compound; symmetry; case; experiment; theory; remark; result
orthorhombic ruthenium diphosphide; Pnnm; on the lattice of RuAs2; -; DFT-PBE; -; "shear modulus (Hill average) 96.98 GPa; Young's modulus (Hill average) 205.7 GPa; Poisson's ratio (Hill average) 0.060; longitudinal speed of sound in a polycrystal 6.292 km/s; transverse speed of sound in a polycrystal 4.304 km/s"
orthorhombic Be4CdSTe4; Imm2; -; -; PBE+D3(BJ); doubtful: it includes the strain energy of another functional's geometry; formation energy -0.40 eV/atom
trigonal BaO3Sr2; P-3m1; -; -; AM05; -; theoretical band gap 2.75 eV
PbZnS2; R-3m; -; -; r²SCAN0; doubtful: the step to a band edge, which was taken from another method's bands, may not hold here; theoretical band gap 1.38 eV
ilmenite-type magnesium titanate; -; -; band gap 3.7 eV (298 K); GW (G0W0@PBEsol); -; theoretical band gap 5.64 eV
rock-salt cadmium sulfide; -; started as rocksalt; -; DFT (LDA); -; energy relative to the zinc blende structure 71.23 meV/atom
V2Fe12Ni9B6; Fm-3m; -; -; DFT-PBE; -; volume 9.9 Å³/atom
ScIn2Ga3N6; P31m; -; -; DFT-PBEsol; -; volume 13.2 Å³/atom
rhombohedral cadmium chloride; R-3m; +1.5% shear strain between [1-100] and [0001]; unstrained CdCl2 (R-3m): band gap 6.4 eV (single crystal, near-normal-incidence reflectance); HSE06@PBE; -; theoretical smallest direct gap 4.985 eV
RbLiTa2O6; Amm2; -; -; HSE06@PBE; -; theoretical smallest direct gap 4.669 eV
monoclinic Pb2S6SnTi; Pm; -; -; DFT-r2SCAN; doubtful: it includes the strain energy of another functional's geometry; formation energy -0.76 eV/atom
WMoS3Se; P3m1; -0.8% biaxial strain in the (0001) plane; -; GLLB-SC; -; theoretical band gap 0.85 eV
rhombohedral ordered Si3.5Ge1.5C2; R3m; at 1.5 GPa; -; DFT (LDA); -; density of states within about 0.4 eV of the Fermi level 0.238 states/eV per atom
hexagonal manganese bismuth; P6_3/mmc; -1.2% biaxial strain in the (0001) plane; unstrained MnBi (NiAs type, low-temperature phase, P63/mmc): saturation moment per atom 1.92 μB; DFT-r2SCAN; -; magnetic moment 1.83 μB/atom
hexagonal germanium dioxide; -; -; formation enthalpy -550 kJ/mol, or -1.9 eV/atom (298 K, thermochemical tables); DFT-PBE; doubtful: it includes the strain energy of another functional's geometry; formation energy -1.52 eV/atom
tetragonal SRO; I4/mcm; -; -; SevenNet-l3i5 (machine-learned potential); -; formation energy -1.76 eV/atom
tetragonal O8Pb5Zn3; P4mm; -; -; MACE-MPA-0+D3(BJ) (machine-learned potential); -; volume 18.2 Å³/atom
orthorhombic Al4MoTi; F222; -; -; DFT-PBE; -; "density of states within about 0.2 eV of the Fermi level 0.941 states/eV per atom; spin polarisation near the Fermi level 4.47 %; largest spin moment on one atom 0.426 μB"
hexagonal titanium aluminide; P-6m2; -1.6% biaxial strain in the (11-20) plane; -; PET-OMat-S (machine-learned potential); -; volume 16.4 Å³/atom
monoclinic PbSSeSn; Pm; -; -; DFT (LDA); -; bulk modulus 41 GPa
hexagonal CsK2; P6_3/mmc; -1% biaxial strain in the (0001) plane; -; DFT (LDA); -; volume 72.8 Å³/atom
monoclinic ordered PdTe0.5Se0.5S; P2_1; -; -; rVV10; -; "shortest distance from S to its first shell of neighbours 2.314 Å; longest distance from S to its first shell of neighbours 2.465 Å"
tetragonal Ba3Hf2O9Zr; P4/mmm; -; -; MACE-MPA-0 (machine-learned potential); -; volume 15.1 Å³/atom
tetragonal InNi2Zr2; P4/mbm; -; -; DFT-PBE; -; volume 17.4 Å³/atom